DFT results

Calculations on the (001) surface of Mn2Zn5 (space group C2/c) (10.2 Å film) with HISS (remark: not the ground state) yield an electron work function of 3.77 eV.
Calculations on the (100) surface of RuPS (space group P21/c) (16.0 Å film) with rSCAN yield an electron affinity χ of 4.81 eV.
Calculations on Li4La3SbO8 (space group No. 107) with PBEsol (remark: doubtful: the cell and its end members may not have kept one structure) yield an E_mix (ref. LiLaO2 and LiSbO2, both P4/nmm) of 7.895 meV/atom.
With PET-OMat-S (machine-learned potential), we obtain for MgRuCoSi (space group F-43m) a bulk modulus B of 177 GPa.
Calculations on Ru2AlGa3 (space group C2) with TM yield a calculated Eg of 0.18 eV.
With PBEsol, we obtain for Ta2NbWRu2 (space group Cmmm) a Debye temperature ΘD from the average sound velocity of 353.5 K.
With r2SCAN+rVV10, we obtain for the point defect Va_S^{0} (site 2 of 4) in ZrWMo2S8 (space group No. 187) (supercell of 36 atoms) a mean outward displacement of first-shell atoms from the defect site of -0.011 Å and a displacement d_max of the most displaced host atom of 0.066 Å.
Calculations on V2MoS6 (space group No. 12) with HSE12s yield a calculated Eg of 0.00 eV.
With revTPSS, we obtain for the point defect Va_B^{0} (next to 1 As and 3 Sb) in B5PAs3Sb (space group No. 160) (40-atom supercell, referenced to the pure elements) (remark: doubtful: it includes the strain energy of another functional's geometry) a ΔEf of -0.10 eV.
Calculations on Sc2SbTe (space group No. 166) with r2SCAN+SOC (remark: doubtful: it includes the strain energy of another functional's geometry) yield a heat of formation of -1.25 eV/atom.
Calculations on Rh4Bi3PS4 (space group R3) with PBEsol yield an E_onset (α = 10 μm⁻¹) of 0.973 eV, a 589 nm reflectivity of 50.72 %, a n(589 nm) of 4.127, an optical extinction coefficient at a wavelength of 589 nm of 2.686, a n(193 nm) of 1.563 and an optical extinction coefficient at a wavelength of 193 nm of 1.749.
With PBEsol, we obtain for Tl2ReCl2Br4 (space group C2/m) (remark: not the ground state; doubtful) a direction-averaged hole mass mh (harmonic mean) of 1.749 m₀.
Calculations on the (100) surface of RbAgH2Br4 (space group No. 23) (film thickness 9.2 Å) with HISS yield a calculated lowest direct bandgap of 4.047 eV.
With r2SCAN, we obtain for the (001) surface of ScNb2O6 (space group No. 14) (film thickness 11.3 Å) a surface energy per unit area of 0.93 J/m².
With PBEsol, we obtain for the point defect Se_As in Ga2AlPAs2 (space group No. 8) (sublattice concentration 1/10) (remark: doubtful: it relaxed to a cell whose proportions differ from the given one's by over 8%) a calculated width of the largest electronic gap close to EF of 1.185 eV and a calculated ε(lowest unoccupied) − ε(highest occupied) of 0.000 eV.
Calculations on the (11-20) surface of Cs2SiH6 (space group No. 164) (film thickness 5.7 Å) with PET-MAD-S 1.6 (machine-learned potential) yield a surface energy per unit area of 0.29 J/m².
With PBEsol, we obtain for the (10-10) surface of WRh5 (space group P-62m) (16.3 Å film) a surface energy per unit area of 3.06 J/m².
With r2SCAN+D3(BJ)-ATM, we obtain for ZrNb2N (space group No. 129) a calculated Eg of 0.00 eV.
Calculations on the point defect Ag_Mg (site 1 of 2) in Mg3Cd3Zn2S8 (space group No. 81) (sublattice concentration 1/6) with MS1 (remark: doubtful: it includes the strain energy of another functional's geometry) yield a substitution energy of 3.96 eV.
Calculations on the (101) surface of LaNbO4 (space group I41/a) (4.9 Å film) with HSE12s yield a calculated lowest direct bandgap of 5.968 eV. As measured, bulk LaNbO4 (monoclinic fergusonite, C2/c) has a band gap of 4.35 eV (powder, UV-vis diffuse reflectance).
Calculations on a slab model of the (100) surface of YbCu2Si2 (≈8 Å thick, Cu → Au substitution at the outermost Cu sites) with SOGGA yield a near-Fermi-level density of states (DOS, window half-width ≈ 0.2 eV) of 0.425 states/eV per atom.
With HSE06, we obtain for the (11-20) surface of In3Te2 (space group No. 166) (film thickness 6.5 Å) a calculated Eg of 0.00 eV.
Calculations on the (0001) surface of C40 TiSi2 (space group No. 180) (film thickness 10.9 Å) with r2SCAN yield a near-Fermi-level density of states (DOS, window half-width ≈ 0.2 eV) of 0.421 states/eV per atom.
With r2SCAN+D4, we obtain for the point defect Va_Ga^{0} (site 2 of 4) in In3Ga4AlN8 (space group No. 160) (supercell of 48 atoms) a net μ_spin per cell of 3 Bohr magnetons and a largest atomic spin magnetic moment of 0.615 Bohr magnetons.